First-principles data

With SCAN+rVV10, we obtain for Zr4PdAg (P4/mmm, No. 123) a density of states N(E) averaged over approximately EF ± 0.4 eV of 0.602 states/eV per atom.
With HSE06, we obtain for CeNiAs (P-6m2) a density of states N(E) averaged over approximately EF ± 0.4 eV of 0.204 states/eV per atom, a spin polarisation near the Fermi level of 26.95 % and a largest atomic spin magnetic moment of 0.977 μB.
With r²SCAN, we obtain for a nitrogen-on-sulfur substitution (NS) in TiS (P-6m2, No. 187) (1 in every 18 substituted) a density of states N(E) averaged over approximately EF ± 0.4 eV of 0.368 states/eV per atom.
With PBEsol, we obtain for a neutral antimony-on-platinum antisite defect (SbPt) (6-fold site) in CaPt7Sb2P2 (I4/mmm, No. 139) (24-atom host supercell) (remark: doubtful: the average over energy may be far from the value at the Fermi level itself, and can even change the other way) a density of states N(E) averaged over approximately EF ± 0.4 eV of 0.360 states/eV per atom.
With r²SCAN, we obtain for an aluminum-on-palladium substitution (AlPd) in cubic PdSe2 (1 in every 8 substituted) a density of states N(E) averaged over approximately EF ± 0.4 eV of 0.553 states/eV per atom.
With LDA, we obtain for NaCl-type PuBi (remark: not the ground state) a density of states N(E) averaged over approximately EF ± 0.4 eV of 3.914 states/eV per atom, a spin polarisation near the Fermi level of 93.13 % and a largest atomic spin magnetic moment of 4.882 μB. When it is measured, the ordered moment is 0.5 μB (for Pu).
With PBEsol, we obtain for TaNb4VN6 (R3, No. 146) a density of states N(E) averaged over approximately EF ± 0.4 eV of 0.244 states/eV per atom.
Calculations on a bismuth-on-antimony substitution (BiSb) in Sc2SbSe (P-6m2, No. 187) (1 in every 12 substituted) with PBEsol yield a density of states N(E) averaged over approximately EF ± 0.4 eV of 0.528 states/eV per atom.
With r²SCAN, we obtain for a neutral chromium-on-gallium antisite defect (CrGa) in CrGa4 (Im-3m, No. 229) (25-atom host supercell) (remark: doubtful) a density of states N(E) averaged over approximately EF ± 0.4 eV of 0.268 states/eV per atom, a spin polarisation near the Fermi level of 32.42 %, a total magnetization of the cell of 3.054 μB and a largest atomic spin magnetic moment of 3.427 μB.
Calculations on an oxygen-on-carbon substitution (OC) (next to 3 Ta and 3 Zr) in Zr2Ta2WC5 (C2/m, No. 12) (1 in every 15 substituted) with r2SCAN+D3(BJ) yield a density of states N(E) averaged over approximately EF ± 0.4 eV of 0.261 states/eV per atom.
With r²SCAN, we obtain for an oxygen-on-nitrogen substitution (ON) (site 2 of 3) in Nb2MoN3 (P-6m2, No. 187) (1 in every 24 substituted) a density of states N(E) averaged over approximately EF ± 0.4 eV of 0.434 states/eV per atom.
Calculations on a neutral As-on-Mn antisite in RbMnAs (P4/nmm) (24-atom cell) with MGGAC yield a density of states N(E) averaged over approximately EF ± 0.4 eV of 0.247 states/eV per atom, a spin polarisation near the Fermi level of -8.14 %, a total magnetization of the cell of 5.714 μB and a largest atomic spin magnetic moment of 4.024 μB.